## Hf2As [No. 139]
r2SCAN meta-GGA results
formation energy: -0.62 eV/atom

## GdCuO2 [No. 166]
DD-RSH-CAM results
maximum site-projected spin moment: 6.986 μ_B

## Rb2SCl4IBr [No. 107]
DFT (PBEsol) results
bulk modulus B_0: 13 GPa

## CaSn2S3 [No. 164], in the unit cell of CaSn2Se3
HSE06 hybrid DFT results
mean NN distance: 2.996 Å
mean distance d_avg of the 6 nearest atoms from the S site: 3.012 Å

## In2SnPb [No. 22]
HSE06 hybrid DFT results
calculated band-gap energy: 0.00 eV

## Cs4BeSb2 [No. 166]
r2SCAN meta-GGA results
average volume per atom: 50.9 Å³ per atom

## MnCr2S4 [P-1]
HSEsol results
remark: doubtful
average volume per atom: 17.2 Å³ per atom
experiment: MnCr2S4 (Fd-3m): volume 18.45 Å³/atom (diffraction)

## ordered In0.25Ga0.75Se0.875S0.125 [No. 156], +0.5% equibiaxial strain in (0001)
DFT-LDA results
calculated band-gap energy: 0.42 eV

## Cu2HgSnSe2Te2 [No. 42], [010] axis strained by +1%, remaining dimensions unchanged
HSE06 hybrid DFT results
remark: doubtful
calculated direct band gap: 0.237 eV

## Al2BP3 [No. 119]
DFT (PBEsol) results
frequency of the lowest Γ-point optical mode (negative values denote imaginary frequencies): 117.5 1/cm
average κ_L at 300 K: 43.43 W/m-K
lattice thermal conductivity perpendicular to the c axis at 300 K: 48.09 W/m-K
average lattice thermal conductivity of the isotopically pure crystal at 300 K: 43.75 W/m-K

## Sr2CdMoO6 [No. 87]
r2SCAN+D3(BJ) results
average volume per atom: 13.4 Å³ per atom

## hcp Ba [No. 194], starting from the Cmcm structure
DFT (PBEsol) results
calculated band-gap energy: 0.00 eV
experiment: Ba (Im-3m): band gap 0 eV (a metal, no gap)

## CuScSe2 [No. 25], at 0.5 GPa
r2SCAN+D3(BJ) results
remark: without LO-TO splitting
highest-frequency Γ mode without LO–TO splitting: 307 1/cm

## In2Ga3AlP6 [No. 115]
r2SCAN meta-GGA results
remark: without LO-TO splitting
highest-frequency Γ mode without LO–TO splitting: 447 1/cm

## TiNbMoCu [No. 216], -1% equibiaxial strain in (001)
HSE06 hybrid DFT results
average volume per atom: 15.4 Å³ per atom

## FrFeF6 [No. 166]
r2SCAN meta-GGA results
remark: doubtful: two programs disagree under PBEsol
electron effective mass: 6.33 m₀

## MgW4AlC2 [No. 187]
DFT (PBEsol) results
electronic density of states near the Fermi level (within about 0.2 eV): 0.554 states/eV per atom
arithmetic mean of the Voigt and Reuss shear moduli: 115.3 GPa
polycrystalline Young's modulus (Hill): 288.5 GPa
C11: 334.2 GPa
C12: 89.94 GPa
C13: 142.2 GPa

## MgAgCl3 [R-3]
PET-OMAD-S+D3(BJ) (machine-learned potential) results
formation energy: -1.36 eV/atom

## In2B3As2Sb3 [R3m]
r2SCAN meta-GGA results
formation energy: 0.23 eV/atom

## InZn4Al2 [No. 12]
PET-OMAD-S (machine-learned potential) results
remark: doubtful
arithmetic mean of the Voigt and Reuss shear moduli: 18.84 GPa
polycrystalline Young's modulus (Hill): 51.78 GPa
ν_VRH: 0.374
polycrystalline longitudinal sound velocity: 3.917 km s⁻¹
polycrystalline transverse sound velocity: 1.758 km s⁻¹
θ_D^el: 230.8 K

## SnSi5C6 [No. 25]
HSE06 hybrid DFT results
calculated band-gap energy: 1.66 eV

## PbTiO3 [No. 11], -3% equibiaxial strain in (100)
HSE06 hybrid DFT results
calculated band-gap energy: 4.04 eV

## Ca2HgO3 [No. 166], in the unit cell of Cd2HgO3
DFT-LDA results
calculated direct band gap: 2.587 eV

## chalcopyrite CdSiAs2
r2SCAN meta-GGA results
remark: doubtful: two programs disagree under PBEsol
formation energy: -0.20 eV/atom
experiment: formation enthalpy -74.5 kJ/mol